In2BiBr (P-6m2) was studied in rev-vdW-DF2, where its volume per atom equals 37.5 A^3/atom. rhombohedral ordered SnS1.25Se0.75 (R3m) (-1.5% uniaxial strain along [1-100]) was studied in r2SCAN, where its volume per atom equals 24.8 A^3/atom. Within PET-OMat-S (machine-learned potential), hexagonal MoN (P63/mmc) (+1.6% biaxial strain in the (0001) plane) is found to have a strain energy per atom of 10.69 meV atom⁻¹ and an average of the two in-plane principal stresses (tension taken as positive) of 10.33 GPa. Within revPBE, hexagonal Co3Cs2N2S (P6/mmm) (remark: doubtful: it includes the strain energy of another functional's geometry) is found to have a heat of formation of 0.41 eV per atom. Within PET-OMat-S (machine-learned potential), hexagonal WC (P-6m2) (-4.5% biaxial strain in the (0001) plane) is found to have a minimum optical phonon frequency ω_min at the Γ point (imaginary modes negative) of 626.8 cm-1. Within PBEsol, cubic Al4La3O12Y (Im-3m) (remark: without LO-TO splitting) is found to have a highest Γ-point phonon frequency of 763 cm-1. rhombohedral ordered Sn0.25Si0.25Ge0.5 (R3m) (-1.2% uniaxial strain along [0001]) was studied in PET-MAD-S 1.6 (machine-learned potential), where its strain energy per atom equals 1.171 meV atom⁻¹ and its uniaxial stress (+ tensile, − compressive) equals -1.286 GPa. Experimentally, Co (Fm-3m) has a Young's modulus of 199.7 GPa (β (fcc), 298 K), a C11 of 225 GPa (298 K), a C12 of 160 GPa (298 K), a C44 of 92 GPa (298 K) and a Poisson's ratio of 0.337 (β (fcc), 298 K). Experimentally, Co (P63/mmc) has a shear modulus of 78.5 GPa (298 K). cubic Co (Fm-3m) was studied in EAM (force field), where its G_H equals 59.92 GPa, its modulus of elasticity (Hill average) equals 161.4 GPa, its elastic modulus C11 equals 213.5 GPa, its elastic modulus C12 equals 157.5 GPa, its elastic modulus C44 equals 99.08 GPa and its VRH Poisson's ratio equals 0.347. As measured, RuSb2 (Pnnm) has a = 5.951, b = 6.674, c = 3.179 Å (diffraction, on the paper's own axes). As measured, unstrained RuSb2 (loellingite, Pnnm) has a density of 9.18 g/cm³ (298 K). marcasite-type RuSb2 (-0.75% biaxial strain in the (100) plane) was studied in PBEsol, where its unit-cell edge length a equals 5.989 Å, its lattice parameter b equals 6.610 Å, its length of lattice vector c equals 3.152 Å, its density ρ equals 9.172 g/cm3, its ⟨d_NN⟩ equals 2.605 Å and its distance from ruthenium to the closest atom in its first coordination shell equals 2.605 Å. Zr2Ti2VN5 (R-3m) (-1.6% biaxial strain in the (0001) plane) was studied in PBE, where its average DOS within approximately ±0.2 eV of the Fermi level equals 0.454 states/eV per atom, its strain energy per atom equals 7.450 meV atom⁻¹ and its average of the two in-plane principal stresses (tension taken as positive) equals -7.796 GPa. Within LDA, hexagonal CdTe (P63/mmc) is found to have an average DOS within approximately ±0.2 eV of the Fermi level of 0.228 states/eV per atom and an avg. Fermi velocity v_F of 4.962 10⁵ m/s. trigonal Al2C4TaTi5 (P3m1) (+2.4% biaxial strain in the (0001) plane) was studied in r2SCAN, where its average DOS within approximately ±0.4 eV of the Fermi level equals 0.301 states/eV per atom, its strain energy per atom equals 18.00 meV atom⁻¹ and its average of the two in-plane principal stresses (tension taken as positive) equals 9.263 GPa.